Computed values

DFT (PBEsol) predicts that Zn4Hg2SeSTe4 [C2] has an atomic volume of 27.5 A^3/atom.

LAK predicts that W3MoSe5Te3 [P3m1] (remark: doubtful: it includes the strain energy of another functional's geometry) has an E_form of -0.30 eV per atom.

DFT (PBE) gives VSiC2 [P3m1] (spins alternating (10-11) planes) a crystal density of 3.849 g/cc and an average nearest-neighbour interatomic distance of 1.914 Å.

DFT (PBEsol) predicts that MnFe2Ni9 [P-3m1] (-0.75% uniaxial strain along [1-100]) has a density of electronic states g(E) within roughly 0.4 eV on either side of the Fermi level of 0.843 states/eV per atom, a spin polarization P close to the Fermi level of -34.36 %, a maximum spin magnetic moment on a single atom of 3.175 μ_B, an E_strained − E_unstrained of 0.562 meV per atom and a uniaxial stress σ (positive in tension) of -2.257 GPa.

DFT (PBEsol) predicts that nickel (Ni) [Fd-3m] (at 4.5 GPa) has a magnetization M of 0.40 μB/atom. Experiment gives Ni (Fm-3m) at ambient pressure a saturation moment per atom of 0.6 μB (bulk value).

r2SCAN meta-GGA gives Si [Ia-3] an atomic volume of 18.3 A^3/atom. Measurements on Si (Ia-3) find a volume of 18.26 Å³/atom (diffraction).

DFT (PBEsol) gives Bi2RuAlO6 [P4/mmm] (on the lattice of Bi2RuFeO6) a density of electronic states g(E) within roughly 0.2 eV on either side of the Fermi level of 0.403 states/eV per atom.

DFT (PBE) gives Ba2BiTaO6 [R-3] an electron band mass of 0.50 mₑ.

PET-OMAD-S (machine-learned potential) predicts that SiGe2P4 [P2_1/m] has an E_form of 0.18 eV per atom.

HSEsol gives an atomically thin sheet of WMo3O12 (+2% uniaxial strain in its plane, at right angles to a shortest lattice vector, other dimensions held) a theoretical direct gap E_g,dir of 1.886 eV.

DFT (PBEsol) gives an atomically thin sheet of PtPI (+4% biaxial strain in its plane) an E_strained − E_unstrained of 27.41 meV per atom and a mean in-plane stress (σ_xx + σ_yy)/2 (negative in compression) of 2.662 N/m.

DFT-LDA predicts that gallium(III) phosphide (GaP) [R-3m] (at 8 GPa) has a relative volume variation of -7.651 %.

MACE-MPA-0 (machine-learned potential) predicts that tetragonal strontium dicarbide [I4/mmm] has a bulk modulus of 63 GPa.

DFT (PBE) predicts that KAg3Li4S4 [P-43m] (remark: doubtful) has an average high-frequency dielectric constant of 6.078 and a mean long-wavelength refractive index of 2.465.

r2SCAN meta-GGA predicts that Ta2NbP3 [P-62m] has a density of electronic states g(E) within roughly 0.4 eV on either side of the Fermi level of 0.180 states/eV per atom.

WC gives BaSrHf2O6 [Fm-3m] (remark: without LO-TO splitting) a highest-frequency Γ mode without LO–TO splitting of 849 cm^-1.

DFT (PBE) predicts that FeI3O9 [P6_3] (+2.4% uniaxial strain along [0001]) (remark: not the ground state) has a strain averaged over the two transverse directions of -0.528 %.

r2SCAN meta-GGA predicts that rhodium metal (Rh) [P6_3/mmc] (remark: without LO-TO splitting) has a highest-frequency Γ mode without LO–TO splitting of 245 cm^-1.

DFT (PBEsol) gives PZT 50/50 (Pb2ZrTiO6) [Amm2] (+2.25% biaxial strain in the (001) plane) a largest Pb–ligand distance in the first coordination shell of 3.053 Å and a strain along the (001) plane normal of -2.626 %.

optB88-vdW gives TaMoSe4 [P-6m2] (+2.4% uniaxial strain along [1-100], other dimensions held) a density of electronic states g(E) within roughly 0.2 eV on either side of the Fermi level of 0.439 states/eV per atom.

DFT-LDA gives Fe2PtNi [P2/m] (+1.5% uniaxial strain along [010]) a density of electronic states g(E) within roughly 0.2 eV on either side of the Fermi level of 0.980 states/eV per atom, a spin polarization P close to the Fermi level of -47.44 % and a maximum spin magnetic moment on a single atom of 2.760 μ_B.

HSEsol predicts that La4MgOS6 [P6_3mc] has a theoretical direct gap E_g,dir of 3.850 eV.

r2SCAN meta-GGA predicts that ZnSnO2 [P4mm] (remark: doubtful) has a hole effective mass m_h* harmonically averaged over directions of 0.878 mₑ.

DFT (PBE) predicts that NaLiSb2F12 [R-3m] (on the lattice of NaLiAs2F12) has an electron band mass of 0.94 mₑ.

DFT (PBE) predicts that In3Li5O4 [C2/m] has a density of electronic states g(E) within roughly 0.4 eV on either side of the Fermi level of 0.174 states/eV per atom.

SevenNet-l3i5 (machine-learned potential) predicts that B2 ScRu [Pm-3m] (-3% uniaxial strain along [110]) has an atomic volume of 16.5 A^3/atom. When unstrained ScRu (Pm-3m) is measured, the volume is 16.43 Å³/atom (diffraction).

optB86b-vdW gives NaTiNBr [R3m] (+3% biaxial strain in the (0001) plane, other dimensions held) a theoretical band gap of 0.00 eV.

DFT (PBE) gives Zn2SSe [P3m1] an a of 3.948 Å, a c lattice constant of 6.484 Å, a crystal density of 4.587 g/cc and an average nearest-neighbour interatomic distance of 2.392 Å.

DFT (PBEsol) predicts that Mo2Pt4NiSi5 [Pm] has an atomic volume of 14.4 A^3/atom.

PBE+D3(BJ) gives Zn4S3O [P3m1] (-1% biaxial strain in the (0001) plane) a theoretical band gap of 0.84 eV.

DFT (PBEsol) gives wurtzite gallium(III) arsenide a θ_D^el of 330.1 K. When GaAs (zinc blende, F-43m) is measured, the Debye temperature is 360 K (calorimetric).

DFT-LDA gives a sheet of ZrS2 (-1.5% uniaxial strain along a shortest lattice vector) a valence band maximum below the vacuum level of 6.39 eV.